DFT results

Q: What does LDA give for a neutral Ag vacancy in KAgBr2 in P-3m1 (36-atom cell)?
A: The computed largest energy gap near the Fermi level is 2.097 eV and the computed gap between the highest occupied and lowest unoccupied levels is 0.000 eV.

Q: What does GGA-PBEsol give for the (11-20) ordered Al0.5Ga0.5N surface in P3m1, No. 156 (film thickness 4.7 Å)?
A: The average nearest-neighbor distance is 1.843 angstrom, the slab thickness between the outermost nuclei is 3.240 angstrom and the minimum interatomic distance is 1.801 angstrom.

Task: estimate the r²SCAN result for a sheet of HfSSe.
Answer: electron affinity χ 5.08 eV

Q: What does PET-OMAD-S (machine-learned potential) give for ordered Mg0.25Zn0.75 in P6_3/mmc, No. 194?
A: The V/N is 15.3 Å3/atom.

Q: What does HSE06@PBE give for the (110) surface of HfGeTe4 in Cmc21 (3.8 Å film)?
A: The computed band gap Eg is 1.84 eV.
When bulk HfGeTe4 (Cmc21) is measured, the band gap is 0.6 eV (UV-vis-NIR absorption).

Task: estimate the GGA-PBEsol result for neutral Vac_{Pd} in LaPdCu4 in R3m, No. 160 (24-atom simulation cell, with respect to the elemental phases).
Answer: formation enthalpy 1.56 eV

Q: What does GGA-PBEsol give for Zn4CdHgS6 in Pm, No. 6?
A: The average electron effective mass is 0.13 m0.

Q: What does LDA give for an atomically thin sheet of 3R-molybdenum(IV) selenide (1-layer)?
A: The cleavage energy is 0.21 J/m².

Task: estimate the r²SCAN result for NiCu3Al4 in Pmmm, No. 47.
Answer: density of states within about 0.4 eV of the Fermi energy 0.194 states/eV per atom

Q: What does MACE-MPA-0 (machine-learned potential) give for a neutral Pt-on-Ti antisite in HfTiPtSe6 in P3m1 (36-atom cell, from the pure elements) (remark: doubtful: it includes the strain energy of another functional's geometry)?
A: The formation enthalpy is 2.76 eV.

Task: estimate the LDA result for the (100) hafnium dioxide surface in Pca2_1, No. 29 (film thickness 10.5 Å).
Answer: VBM depth below vacuum 7.39 eV

Q: What does optB88-vdW give for 6R-TaS2 in R3m (remark: doubtful: it includes the strain energy of another functional's geometry)?
A: The formation enthalpy is -1.30 eV per atom.
When TaS2 (P63/mmc) is measured, the formation enthalpy is -354 kJ/mol (powder, Kubaschewski's thermochemical tables).

Task: estimate the GGA-PBE result for the (110) MgLaAuAl surface in F-43m, No. 216 (film thickness 7.6 Å).
Answer: WF 3.52 eV

Q: What does GGA-PBE give for the (111) CuAl3 surface in Pm-3m, No. 221 (film thickness 6.8 Å)?
A: The WF is 4.12 eV.

Task: estimate the SevenNet-0 (machine-learned potential) result for the (111) elemental silver surface in Fm-3m, No. 225 (film thickness 9.4 Å).
Answer: γ_surf 0.73 J/m²
Experiment gives Ag (Fm-3m) a mean surface energy of 1.14 J/m² (crystal-vapor).

Q: What does GGA-PBE give for cubic perovskite strontium zirconium oxide?
A: The lattice constant a is 4.175 angstrom, the ρ_calc is 5.176 g cm⁻³, the average nearest-neighbor distance is 2.260 angstrom and the average bond length from Sr to its 12 closest atoms is 2.952 angstrom.
Experimentally, it has a = 4.154 Å (cubic perovskite, high-temperature phase, stable above 1360 K) and a density of 5.48 g/cm³ (cubic, theoretical (X-ray) density).

Task: estimate the PBEsol+D3(BJ) result for an atomically thin sheet of anhydrous lithium hydroxide in P4/nmm, No. 129 (1-layer).
Answer: cleavage energy 0.52 J/m²

Task: estimate the r2SCAN+D3(BJ)-ATM result for a neutral Sb interstitial in SbOBr3 in C2/m (30-atom cell) (remark: doubtful: the average over energy may be far from the value at the Fermi level itself, and can even change the other way).
Answer: density of states within about 0.4 eV of the Fermi energy 0.204 states/eV per atom

Task: estimate the GGA-PBE result for Sr2SnRuO6 in I4/m (remark: not the ground state).
Answer: ρ_calc 6.177 g cm⁻³, average nearest-neighbor distance 2.133 angstrom, lattice constant a 5.676 angstrom, c-axis lattice parameter 8.195 angstrom, average bond length from Ru to its 6 closest atoms 2.020 angstrom and average bond length from Sn to its 6 closest atoms 2.089 angstrom

Q: What does GGA-PBEsol give for the (001) α-germanium surface (8.5-Å-thick slab passivated with hydrogen)?
A: The slab thickness between the outermost non-H nuclei is 7.009 angstrom and the smallest separation between two non-hydrogen atoms is 2.442 angstrom.

Q: What does LDA give for the (11-20) surface of InGaAlAs3 in P3m1 (8.3 Å film)?
A: The electron affinity χ is 4.08 eV.

Task: estimate the HSE06@PBE result for an atomically thin sheet of ordered GaSe0.875S0.125 in Cm, No. 8 (2L).
Answer: computed Eg^dir 2.286 eV

Task: estimate the LDA result for an atomically thin sheet of MoSSe in Pm, No. 6 (1-layer) (remark: doubtful).
Answer: electron affinity χ 4.41 eV

Q: What does LDA give for ordered Hf0.8Zr0.2N in Immm, No. 71 (remark: doubtful: it includes the strain energy of another functional's geometry)?
A: The formation enthalpy is -2.15 eV per atom.

Task: estimate the HSE06@PBE result for GaBAsSb in R3m, No. 160.
Answer: computed Eg^dir 1.516 eV

Task: estimate the PBE+D3(BJ) result for ordered MoS0.5Se1.25Te0.25 in P3m1, No. 156.
Answer: formation enthalpy -0.70 eV per atom

Q: What does GGA-PBEsol give for Ce_{La} in lanthanum aluminum oxide in Imma, No. 74 (12.5% Ce-doped)?
A: The total spin magnetic moment of the cell is 1 μ_B and the maximum atom-resolved spin moment is 0.976 μ_B.

Task: estimate the GGA-PBEsol result for a (10-10)-oriented film of ditantalum carbide (thickness ~8 Å, V replacing the outermost Ta atoms).
Answer: density of states within about 0.2 eV of the Fermi energy 0.724 states/eV per atom, spin polarization P close to the Fermi level 19.64 % and maximum atom-resolved spin moment 1.266 μ_B

Task: estimate the GGA-PBEsol result for the (100) TiNiGeSi surface in Pmn2_1, No. 31 (film thickness 7.6 Å).
Answer: γ_surf 1.39 J/m²

Task: estimate the RPBE result for ordered Cs0.5K0.5HF2 in I422, No. 97 (remark: doubtful).
Answer: hole effective mass mh* harmonically averaged over directions 5.337 m0

Task: estimate the PET-OMAD-S+D3(BJ) (machine-learned potential) result for the (11-20) 15R-zinc(II) sulfide surface (film thickness 5.8 Å).
Answer: γ_surf 0.80 J/m²

Q: What does LDA give for SnGe2S3Se3 in P31m (remark: doubtful: the gap is so narrow that the bands may be crossed or inverted)?
A: The computed band gap Eg is 0.14 eV.